DFT results

CsRbPb2Sn2O7 (space group P3) | PBEsol | unit cell dimension a: 6.171 angstrom | cell length c: 8.696 angstrom
MgMnZn₂Cl₈, 2D sheet | PBE | unit cell dimension a: 7.285 angstrom | cell length b: 12.63 angstrom | thickness between the outermost atoms: 2.762 angstrom
Ge₇Si₅ (space group No. 5) | r2SCAN | unit cell dimension a: 12.45 angstrom | cell length b: 5.566 angstrom | cell length c: 7.872 angstrom | conventional unit cell angle β: 108.4 degrees
La₂SO₆ (space group No. 15) | PBEsol | unit cell dimension a: 14.30 angstrom | cell length b: 4.253 angstrom | cell length c: 8.314 angstrom | volumetric mass density: 5.575 g/cm3 | ⟨d_NN⟩: 1.876 angstrom | conventional unit cell angle β: 107.0 degrees [measured: a = 14.349, b = 4.285, c = 8.386 Å (powder, neutron and X-ray diffraction, on the paper's own axes), density = 5.56 g/cm³ (directly measured, not X-ray density)]
FeS (iron(II) sulfide) (space group No. 129), Sb substituting for S (Sb_S), 6.25% Sb doping | rev-vdW-DF2 | unit cell dimension a: 3.576 angstrom | cell length c: 5.116 angstrom | average bond length at the dopant site (4 nearest neighbors): 2.509 angstrom | per-atom volume change ΔV/V_0: 3.113 %
K4IrO4 (space group I4/m) | PBEsol | unit cell dimension a: 7.808 angstrom | cell length c: 5.333 angstrom
ZrTiSi₂ (space group No. 6), Ta substituting for Ti (Ta_Ti) (site 3 of 4), 12.5% Ta doping | PBEsol | unit cell dimension a: 5.138 angstrom | cell length b: 3.706 angstrom | cell length c: 13.41 angstrom | average bond length at the dopant site (7 nearest neighbors): 2.695 angstrom | per-atom volume change ΔV/V_0: -0.018 %
8H-zinc sulphide (space group No. 186) | PBEsol | unit cell dimension a: 3.782 angstrom | cell length c: 24.73 angstrom [measured: a = 3.82, c = 24.96 Å (8H)]
Co₃S₄ (tricobalt tetrasulfide) (space group No. 141), Fe substituting for Co (Fe_Co) (6-fold site), 1-in-12 replacement | r2SCAN | unit cell dimension a: 6.701 angstrom | cell length c: 9.463 angstrom | average bond length at the dopant site (6 nearest neighbors): 2.303 angstrom | per-atom volume change ΔV/V_0: 7.325 %
MgCdZn2O4 (space group Amm2), Ag substituting for Cd, 12.5% Ag | PBE | unit cell dimension a: 3.334 angstrom | cell length b: 7.979 angstrom | cell length c: 8.370 angstrom | average bond length at the dopant site (4 nearest neighbors): 2.235 angstrom | per-atom volume change ΔV/V_0: -0.207 %
TiCo₃N (space group No. 221) | PBEsol | unit cell dimension a: 3.724 angstrom | volumetric mass density: 7.676 g/cm3 | ⟨d_NN⟩: 2.016 angstrom | avg. distance from Ti to its 12 NNs: 2.633 angstrom
Ga₆Se₅S, 2D sheet | r2SCAN | unit cell dimension a: 3.742 angstrom | cell length b: 19.44 angstrom | thickness between the outermost atoms: 4.794 angstrom
WMo₃S₅Se₃ (space group No. 8) | PBE+D3(BJ) | unit cell dimension a: 25.31 angstrom | cell length b: 3.198 angstrom | cell length c: 5.535 angstrom
Sc₂YAlO₆ (space group No. 8) | PBEsol | unit cell dimension a: 11.50 angstrom | cell length b: 3.161 angstrom | cell length c: 6.832 angstrom
TiSn3S4Se4 (space group Cm), P substituting for S (site 2 of 3), 12.5% P | r2SCAN | unit cell dimension a: 13.07 angstrom | cell length b: 7.566 angstrom | cell length c: 7.684 angstrom | average bond length at the dopant site (3 nearest neighbors): 2.352 angstrom | per-atom volume change ΔV/V_0: 4.902 %
CsY₂CAs (space group No. 99), Ca substituting for Y (Ca_Y), ε_biaxial = +1%, strain plane (001) in the ordered-cell basis, Ca doping level 12.5% | PBE | unit cell dimension a: 4.844 angstrom | cell length c: 7.606 angstrom | average bond length at the dopant site (2 nearest neighbors): 2.593 angstrom | per-atom volume change ΔV/V_0: 0.009 %